NiAs-type NbS
functional: CHGNet 0.3.0 (machine-learned potential)
lowest zone-centre optic mode frequency (negative when imaginary): -62.88 cm-1

CuAl2 (P-3m1), +1% biaxial strain parallel to (0001)
functional: PET-OMat-S (machine-learned potential)
lowest zone-centre optic mode frequency (negative when imaginary): 111.3 cm-1

rutile (TiO2), +0.75% biaxial strain parallel to (001)
functional: PBE
lowest zone-centre optic mode frequency (negative when imaginary): -109.3 cm-1
average high-frequency dielectric constant: 7.880
zero-frequency electronic refractive index (directional average): 2.807
experimental value: unstrained TiO2 (P42/mnm): electronic permittivity 6.34 (average over crystal directions); unstrained TiO2 (rutile, P42/mnm): refractive index 2.616 (at 589 nm, lower of two principal indices)

Mo4Se7Te (Cm)
functional: PET-OMat-S+D3(BJ) (machine-learned potential)
lowest zone-centre optic mode frequency (negative when imaginary): 25.00 cm-1